Calculated properties

At the DFT-PBE level, LiCo2O4 (space group P2/m) shows a shortest O–X distance (X in the first shell) of 1.883 Å and a first-shell O bond distance (max.) of 2.143 Å.
At the DFT-PBE level, CdTe (space group Fm-3m) (on the lattice of YbTe) shows a mean NN distance of 3.175 Å and a mean Cd-site bond distance (CN = 6) of 3.175 Å.
According to rev-vdW-DF2, MgSn3Cd2O6 (space group P4mm) (under 3 GPa pressure) has a calculated bandgap energy of 0.32 eV.
At the PET-OMat-S (machine-learned potential) level, LaYAl2O6 (space group I-42m) (-2% equibiaxial strain in (001)) shows a strain-induced change in total energy of 9.103 meV atom⁻¹ and a mean biaxial stress (tension positive) of -7.059 GPa.
At the hybrid DFT (HSE06) level, a freestanding sheet of Sn3Se5S (isotropic in-plane strain of +2%) (remark: doubtful: the k-points may have missed a band edge, or a crossing of bands) shows a calculated bandgap energy of 1.73 eV.
According to DFT-PBEsol, Li2Au3F6 (space group C2/m) (remark: doubtful: it relaxed to a cell whose proportions differ from the given one's by over 8%) has a formation enthalpy of -1.32 eV/atom.
According to HSE06@PBE, wurtzite ZnTe (space group P63mc) has a calculated bandgap energy of 2.24 eV. Experiment gives ZnTe (P63mc) a band gap of 2.3 eV (nanostructure, micro-photoluminescence of single nanowires at room temperature).
According to DFT-PBE, a freestanding sheet of TaSSe (isotropic in-plane strain of +4%) has a mean NN distance of 2.560 Å, a thickness between the outermost atoms of 3.152 Å, a shortest Ta–X distance (X in the first shell) of 2.513 Å and a first-shell Ta bond distance (max.) of 2.655 Å.
At the DFT-PBEsol level, Li2SeO4 (space group Cmcm) (at the lattice parameters of Li2SO4) shows a mean NN distance of 1.723 Å and a mean Se-site bond distance (CN = 4) of 1.655 Å.
At the DFT-PBEsol level, Ge2SbGaTe5 (space group P3m1) (+1.6% biaxial strain in the (0001) plane, other dimensions held) shows a DOS near E_F (about ±0.2 eV) of 0.278 states/eV per atom.
At the SevenNet-0 (machine-learned potential) level, AlYO3 (space group P3m1) shows a bulk modulus of 60 GPa. Experiment gives AlYO3 (Pnma) a bulk modulus of 200.4 GPa.
According to WC, SnSb (space group P6/mmm) has a calculated bandgap energy of 0.00 eV. In the lab, SnSb (alloy, R-3m) shows a band gap of 0 eV (metallic, no gap).
At the PET-OMAD-S (machine-learned potential) level, TaNbN2 (space group P3m1) shows a volume of 12.8 Å^3/atom.
At the DFT (LDA) level, ordered Sc0.5Al0.5N (space group Fd-3m) shows a mass density of 4.348 g/cm³, a mean NN distance of 2.095 Å and a lattice constant a of 8.484 Å.
According to MACE-MPA-0 (machine-learned potential), NaLiTe2 (space group P63/mmc) (+1.5% biaxial strain in the (0001) plane, other dimensions held) has a strain-induced change in total energy of 2.387 meV atom⁻¹ and a mean biaxial stress (tension positive) of 0.870 GPa.
According to DFT-PBEsol, NaFeAs (space group P4/nmm) (-2.4% equibiaxial strain in (001)) has a strain component in the direction normal to (001) of 2.604 %.
According to PBE+D3(BJ), ordered AlAs0.5P0.5 (space group R3m) (remark: without LO-TO splitting) has a highest phonon wavenumber at q = 0 (without LO–TO splitting) of 424 1/cm.
According to DFT-PBE, Fe14CoNi (space group Cmmm) (-0.5% equibiaxial strain in (001)) has a volume of 11.5 Å^3/atom.
At the GFN1-xTB (tight binding) level, Ga3P2As (space group P3m1) (shear strain of +3.6% between the [1-100] and [0001] directions) shows a strain-induced change in total energy of 2.933 meV atom⁻¹ and a stress in shear of 1.161 GPa.
At the DFT-PBEsol level, a freestanding sheet of InBiSb4Se6Te3 shows a lattice constant a of 4.088 Å, a unit-cell edge length b of 21.28 Å, a mean NN distance of 2.827 Å, a thickness between the outermost atoms of 7.168 Å, a shortest In–X distance (X in the first shell) of 2.704 Å and a first-shell In bond distance (max.) of 2.714 Å.
At the EAM (force field) level, FeCoPtNi (space group Pmmm) (+0.8% equibiaxial strain in (001)) shows a volume of 11.8 Å^3/atom.
According to HSE06@PBE, ordered KCl0.5I0.5 (space group R-3m) has a calculated lowest direct band-gap energy E_dir of 4.961 eV.
At the DFT-PBEsol level, a freestanding sheet of ordered Hg0.5Zn0.5I2 shows an electron affinity of 4.93 eV.
At the GW (G0W0 from PBE) level, GeSi5C6 (space group P3m1) shows a calculated bandgap energy of 2.53 eV.
At the DFT-PBE level, 1T-PdTe2 (+0.8% equibiaxial strain in (0001)) shows a DOS near E_F (about ±0.2 eV) of 0.485 states/eV per atom, a mean carrier speed at the Fermi energy of 6.497 10⁵ m/s, a strain-induced change in total energy of 1.052 meV atom⁻¹ and a mean biaxial stress (tension positive) of 0.843 GPa.
At the DFT-PBEsol level, YScInN3 (space group I4mm) shows a softest optical mode frequency at q = 0 (negative if unstable) of 96.60 1/cm.
At the DFT-PBE level, Ga2S3 (space group R-3c) shows a calculated lowest direct band-gap energy E_dir of 0.444 eV. When Ga2S3 (Cc) is measured, the band gap is 3.2 eV.
At the MACE-MPA-0 (machine-learned potential) level, TiCu (space group P3m1) shows a formation enthalpy of 0.09 eV/atom. Experimentally, TiCu (P4/nmm) has a formation enthalpy of -22.25 kJ/mol (calorimetry).
At the DFT-PBE level, LaGa2 (space group P6/mmm) shows a volume of 24.3 Å^3/atom. In experiments on it, the volume is 23.79 Å³/atom (diffraction).
At the DFT-PBE level, ordered Ge0.125Si0.875 (space group P-43m) (+2% uniaxial deformation along [111], cell otherwise fixed) shows a calculated lowest direct band-gap energy E_dir of 0.380 eV.
According to GFN1-xTB (tight binding), Ga5AlN6 (space group P3m1) (-0.5% equibiaxial strain in (0001)) has a strain-induced change in total energy of 0.429 meV atom⁻¹ and a mean biaxial stress (tension positive) of -1.089 GPa.
According to DFT-PBE, InGa2N3 (space group P63mc) has a θ_D from the mean sound velocity of 498.5 K.